[DFT-LDA] molybdenum(VI) oxide-II (#11), Se_Mo defect, Se doping level: 25%: calculated largest spacing between adjacent energy levels near the Fermi level = 2.359 eV, calculated highest occupied to lowest unoccupied eigenvalue gap = 2.359 eV; vs measured: undoped MoO3 (Pnma): band gap 2.9 eV
[DFT (PBEsol)] BaClBr (Pnma), neutral Cl-on-Br antisite, 24-atom cell, from the pure elements: E_f = -0.39 eV
[rev-vdW-DF2] alpha-pentatantalum trisilicide (#140), Sn_Ta defect (11-fold site), Sn doping level: 10%: electronic DOS in a window of about ±0.4 eV centered on the Fermi energy = 0.395 states/eV per atom
[MACE-MPA-0 (machine-learned potential)] Sc₃Co₂Si₄ (#12), (010) face, 5.8 Å thick layer: γ_surf = 1.81 J/m²
[r2SCAN+rVV10] La₆Co₂Pd (#162), (112̄0) face, 10.4 Å thick layer: calculated band gap = 0.00 eV
[r2SCAN+D4] ordered In₀.₅Ga₀.₅Se (#12), 2D sheet, layer count 2: electron affinity χ = 4.13 eV
[DFT-LDA] Sc₃S₂ (#167), (0001) face, 5.8 Å thick layer (remark: doubtful: it includes the strain energy of another functional's geometry): γ_surf = 1.49 J/m²
[MS-B86bl] Hf₂Nb₂CN₃ (#123), Zr_Hf defect (next to 6 N), site fraction 1/8 (remark: doubtful: it includes the strain energy of another functional's geometry): ΔE_sub = -0.03 eV
[r2SCAN meta-GGA] silver tetracyanoborate (#215): unit-cell edge length a = 5.744 Å; vs measured: a = 5.732 Å (single crystal, single-crystal X-ray diffraction)
[SevenNet-l3i5 (machine-learned potential)] HfTiN (#12): lowest optical-branch frequency at the BZ center (negative for an imaginary mode) = 89.58 cm-1
[DFT (PBEsol)] Ag₃VSe₄ (#215), neutral vanadium-on-Ag antisite defect, supercell size: 32 atoms, reference: pure elements (remark: doubtful): E_f = -0.43 eV
[optB88-vdW] WPt₅ (#65), (010) face, 5.9 Å thick layer: electronic DOS in a window of about ±0.2 eV centered on the Fermi energy = 1.260 states/eV per atom